DFT results

Crystal, Symmetry, System, Functional, Remark, Result, measured
neodymium zirconate, "Fd-3m, no. 227", -, r2SCAN, -, enthalpy of formation -3.76 eV/atom, "formation enthalpy -4122 kJ/mol, or -3.8835 eV/atom (298 K)"
ordered AgCoTe2.5Se0.5, "Pmmn, no. 59", (0 0 1) slab, r2SCAN, -, work function 3.82 eV, -
Ti10Hg7N6, "P-6m2, no. 187", -, r2SCAN, -, volume per atom 14.7 Å^3/atom, -
CoNiBeSi, P4mm, -, r2SCAN, -, volume per atom 9.7 Å^3/atom, -
TaIrAuAl, "P4/nmm, no. 129", -, r2SCAN, -, volume per atom 15.9 Å^3/atom, -
CsZr2I5, P-1, -, r²SCAN+rVV10, -, average surface energy of the equilibrium crystal shape 0.20 J m-2; largest {hkl} Wulff area fraction 53 %; flatness of the equilibrium crystal shape 2.6; elongation ratio of the Wulff shape 1.5; sphericity of the Wulff shape 0.74; ΔE_f (5 nm particle) -1.117 eV/atom, -
MgAg6Al2, Immm, (211) surface, r2SCAN, -, work function 4.30 eV, -
MgAlSbTe, Pc, -, r²SCAN+rVV10, -, bulk modulus B 46 GPa, -
KLaTh2Te4, R-3m, (01-18) surface, r2SCAN, -, surface energy γ 0.44 J m-2, -
NaGaGe, "P4/nmm, no. 129", -, r²SCAN+rVV10, -, enthalpy of formation -0.18 eV/atom, -
Y2MgBe2Si2O10, "P21, no. 4", -, r2SCAN, -, bulk modulus B 104 GPa, -
Zn2Ge3O8, "Cc, no. 9", (1 1 1) slab, r2SCAN, -, surface energy γ 1.02 J m-2, -
Ca3BiCuTi3O12, "P1, no. 1", -, r2SCAN, -, net magnetic moment μ 0.00 Bohr magnetons per atom, -
Pt6Sn5, "C2/c, no. 15", interstitial H atom, r2SCAN, -, single-atom hydrogen binding energy in the host -0.62 eV; V(host + one H atom) − V(host) 6.9 Å³; ΔM_tot of the cell on adding one H atom 0.00 Bohr magnetons, -
ordered Ni4Ga0.5Al0.5, "R-3m, no. 166", -, r2SCAN, -, enthalpy of formation -0.27 eV/atom, -
Gd12Mg3Al10Si6O48, R-3, -, r2SCAN, -, elastic shear modulus 90 GPa; E-modulus 228 GPa, -
Cs6KBi3F20, "Fmm2, no. 42", (1 1 1) slab, r²SCAN+rVV10, perhaps lowered by a distortion, surface energy γ 0.23 J m-2, -
LuGaO3, "R-3, no. 148", "ion: Cu, by: interstitial, directions: 1", a learned potential (on structures that it relaxed and DFT didn't), -, ML-potential diffusion barrier for interstitial copper along the most favourable path 1.41 eV, -
Y2OsRh, "Fm-3m, no. 225", (1 1 0) slab, r2SCAN, -, work function 3.72 eV, -
skutterudite Sn3Ir2Se3, -, -, r²SCAN+rVV10, -, mass density 8.95 g/cc; E_hull (compound itself excluded from the hull) -58 meV per atom; cohesive energy E_c 4.74 eV/atom, "density 9.054 g/cm³ (rhombohedral, calculated from X-ray cell)"
Bi2CdO4, I4/mmm, -, r2SCAN, -, volume per atom 17.1 Å^3/atom, "Bi2CdO4 (I41/amd): volume 17.49 Å³/atom (293 K, diffraction)"
(NH4)2CsAgZn4F12, "Pm, no. 6", -, r2SCAN, -, self-trapping energy E_ST of a hole 1.98 eV; depth of the in-gap state of the self-trapped hole 4.17 eV, -
VNi4Cu2Pb, "I-4m2, no. 119", -, r2SCAN, -, bulk modulus B 99 GPa, -
lutetium carbodiimide, "P6/mmm, no. 191", -, r2SCAN, -, mass density 4.24 g/cc; E_hull (compound itself excluded from the hull) 30 meV per atom; cohesive energy E_c 6.36 eV/atom, -
W3Al, "P4/mmm, no. 123", (1 1 0) slab, r2SCAN, -, surface energy γ 2.30 J m-2, -
Na6CrO4(O2)2, P21/m, -, r2SCAN, -, net magnetic moment μ 0.00 Bohr magnetons per atom, -
AcInO3, R3c, -, r2SCAN, -, theoretical E_gap 3.18 eV, -
RuInSi2P5, "P1, no. 1", -, r2SCAN, -, enthalpy of formation -0.29 eV/atom, -
Cu5V12O30, "C2/m, no. 12", "(0 0 1) slab, slab: large", r2SCAN, -, CO adsorption energy (r2SCAN) -0.13 eV, -
Cu2AuBeZn, "I4mm, no. 107", "(1 1 0) slab, slab: large", r2SCAN, -, energy of carbon adsorption with the regularized-restored SCAN (r²SCAN) functional 2.52 eV, -
CuAlTe2, Pmc21, -, HSE06, -, volume per atom 27.7 Å^3/atom, -
NbRe5N3, "P63mc, no. 186", -, r2SCAN, -, net magnetic moment μ 0.00 Bohr magnetons per atom, -